When Ba5PbSr2Ta4O18 (P-6) is calculated with SevenNet-0 (machine-learned potential) (remark: doubtful: the cell and its end members may not have kept one structure), the energy of mixing from Ba3SrTa2O9 and Pb3SrTa2O9 in the P63/m structure is 6.740 meV/atom.

When ordered Ga₀.₅Al₀.₅BN₂ (R3m, no. 160) ((0001) plane strained biaxially by -1%) is calculated with PET-MAD-S 1.6 (machine-learned potential), the energy relative to the unstrained cell is 3.119 meV/atom and the mean in-plane stress, positive in tension is -6.084 GPa.

We ran N12 on ordered NaBa₀.₅Sr₀.₅P (P-4m2, no. 115) and found that its lowest optical phonon at the zone centre (negative if imaginary) is 58.29 cm⁻¹, its mean electronic relative permittivity is 6.295 and its long-wavelength refractive index (mean over directions) is 2.509.

We ran r2SCAN on Ag₂Ni₃In (R-3m, no. 166) (at the lattice parameters of Mg₂Ni₃In) and found that its resistivity times mean free path, ρλ (along c) is 11.71 10⁻¹⁶ Ω m².

We ran r2SCAN on CuHfP₂ (P4/nmm, no. 129) and found that its density is 8.538 g/cm³, its mean distance to the nearest neighbour is 2.508 Å, its lattice constant a is 3.574 Å, its lattice constant c is 9.258 Å and its mean distance from the Hf site to its 8 nearest neighbours is 2.699 Å.

We ran rVV10 on Sn3TeSe5 (P3m1) and found that its volume is 28.0 Å³ per atom.

When Cd₂MgZn₃S₆ (P1, no. 1) is calculated with HISS, the theoretical band gap is 3.49 eV.

When Sr₃AsIBr₂ (P4/mmm, no. 123) is calculated with PBEsol, the hole mass (harmonic mean over directions) is 0.351 m_e, the shear modulus (Hill average) is 18.91 GPa, the Young's modulus (Hill average) is 47.14 GPa, the elastic constant C11 is 75.05 GPa and the elastic constant C12 is 6.69 GPa.

When PdAuSn (F-43m) is calculated with LDA, the volume is 20.0 Å³ per atom.

We ran PBEsol on Ca₂V₂O₇ (C2/m, no. 12) and found that its electron effective mass is 1.92 electron masses.

When In2Al3As2Sb3 (R3m) is calculated with r2SCAN, the formation energy is -0.31 eV per atom.

We ran MACE-MPA-0 (machine-learned potential) on MgLu₂SiO₆ (I4/m, no. 87) and found that its volume is 10.1 Å³ per atom.

We ran r2SCAN on CdP2 (P63/mmc) (remark: without LO-TO splitting) and found that its highest zone-center phonon is 537 cm⁻¹. In the lab, CdP2 (P43212) shows a highest zone-centre phonon of 465.7 cm⁻¹ (single crystal, infrared reflectance).

When NiRhAl₂ (R3m, no. 160) is calculated with r2SCAN, the volume is 13.5 Å³ per atom.

When ordered Si₀.₅Ge₀.₅O₂ (C2/c, no. 15) is calculated with r2SCAN+rVV10, the volume is 12.2 Å³ per atom.

We ran BLYP on Cs₂PbZn₂Te₄ (C2/m, no. 12) (remark: doubtful) and found that its electron effective mass is 0.34 electron masses.